Calculated properties

1. Na₂In₂S₃ (sodium indium sulfide) (C2/m), ε_biax = +1.6% in the (010) plane: DFT-PBE lattice constant a 7.052 Å, unit-cell parameter b 11.91 Å, lattice constant c 9.002 Å, calculated density 3.378 g cm⁻³, mean NN distance 2.695 Å, shortest In–X distance (X in the first shell) 2.541 Å
2. In₂BSb₃ (P-3m1), ε_biax = -2% in the (11-20) plane: DFT (r2SCAN) lattice constant a 3.425 Å, lattice constant c 13.72 Å, calculated density 7.096 g cm⁻³, mean NN distance 2.849 Å, shortest In–X distance (X in the first shell) 3.293 Å, distance from In to its farthest first-shell neighbor 3.513 Å
3. Cd₃STe₂ (Cm), at p = 1 GPa: DFT (r2SCAN) lattice constant a 19.28 Å, unit-cell parameter b 4.452 Å, lattice constant c 8.930 Å, calculated density 5.563 g cm⁻³, mean NN distance 2.652 Å, shortest S–X distance (X in the first shell) 2.539 Å
4. GeSiO4 (Cmmm): DFT-PBE lattice constant a 6.144 Å, unit-cell parameter b 6.207 Å, lattice constant c 2.809 Å, calculated density 5.106 g cm⁻³, mean NN distance 1.829 Å
5. ordered Sn₀.₂Ge₀.₂Si₀.₆ (R3m), ε_biax = +2% in the (0001) plane: DFT-PBEsol lattice constant a 4.109 Å, lattice constant c 49.06 Å, calculated density 3.828 g cm⁻³, mean NN distance 2.427 Å, shortest Sn–X distance (X in the first shell) 2.550 Å, distance from Sn to its farthest first-shell neighbor 2.645 Å
6. cubic double perovskite InAgCs₂Br₆: DFT (r2SCAN) lattice constant a 11.07 Å, calculated density 4.743 g cm⁻³, mean NN distance 2.957 Å; vs observed: a = 11 Å (cubic double perovskite, powder, XRD)
7. FeCd₂PO₆ (Cmc2₁): PBE+U lattice constant a 8.936 Å, unit-cell parameter b 11.24 Å, lattice constant c 5.168 Å
8. BeMn₂Co₅C₂ (beryllium manganese cobalt carbide) (P4/mbm): DFT-PBE lattice constant a 8.360 Å, lattice constant c 2.707 Å
9. LiCs₂SbBr₆ (P4/mmm): DFT-PBEsol lattice constant a 5.502 Å, lattice constant c 11.35 Å, calculated density 4.222 g cm⁻³, mean NN distance 2.909 Å
10. HfMoN₂ (hafnium molybdenum nitride) (P-6m2), ε_biax = -1% in the (0001) plane: DFT-PBE lattice constant a 2.975 Å, lattice constant c 5.612 Å, calculated density 11.68 g cm⁻³, mean NN distance 2.194 Å, shortest Hf–X distance (X in the first shell) 2.268 Å, distance from Hf to its farthest first-shell neighbor 2.268 Å
11. BaSr₂Nb₃O₉ (barium strontium niobium oxide) (P4/mmm), ε_biax = +0.8% in the (110) plane: DFT (r2SCAN) lattice constant a 4.055 Å, lattice constant c 12.31 Å, calculated density 6.032 g cm⁻³, mean NN distance 2.195 Å, shortest Ba–X distance (X in the first shell) 2.846 Å, distance from Ba to its farthest first-shell neighbor 2.933 Å
12. Tl₃AsS₃ (R3m): DFT-PBEsol lattice constant a 9.445 Å, lattice constant c 6.976 Å, calculated density 7.249 g cm⁻³, mean NN distance 2.586 Å; vs observed: a = 9.571, c = 6.989 Å (single crystal, single-crystal diffraction), density 7.04 g/cm³ (ellisite, X-ray density, X-ray diffraction)
13. SnHfS₂Se₂ (Pm): PBE+D3(BJ) lattice constant a 5.985 Å, unit-cell parameter b 3.667 Å, lattice constant c 6.542 Å, calculated density 6.006 g cm⁻³, mean NN distance 2.579 Å, conventional-cell β 90.89 degrees
14. cubic perovskite TiPbO₃: DFT-PBE lattice constant a 3.966 Å, calculated density 8.064 g cm⁻³, mean NN distance 2.148 Å; vs observed: a = 3.96 Å (cubic perovskite); TiPbO3 (P4mm): density 7.9 g/cm³ (single crystal)
15. Ba₂ZrTiO₆ (barium zirconium titanium oxide) (Fm-3m), under uniaxial strain of -0.5% in the [111] direction: DFT (r2SCAN) lattice constant a 8.189 Å, calculated density 6.167 g cm⁻³, mean NN distance 2.180 Å, shortest Zr–X distance (X in the first shell) 2.106 Å, distance from Zr to its farthest first-shell neighbor 2.106 Å, average strain perpendicular to the loading direction 0.120 %
16. FeB (Pnma): DFT-PBEsol lattice constant a 5.315 Å, unit-cell parameter b 2.941 Å, lattice constant c 3.958 Å, calculated density 7.157 g cm⁻³, mean NN distance 1.955 Å, shortest B–X distance (X in the first shell) 1.793 Å; vs observed: a = 5.493 Å (polycrystal, XRD, on the paper's own axes), density 6.7 g/cm³ (orthorhombic)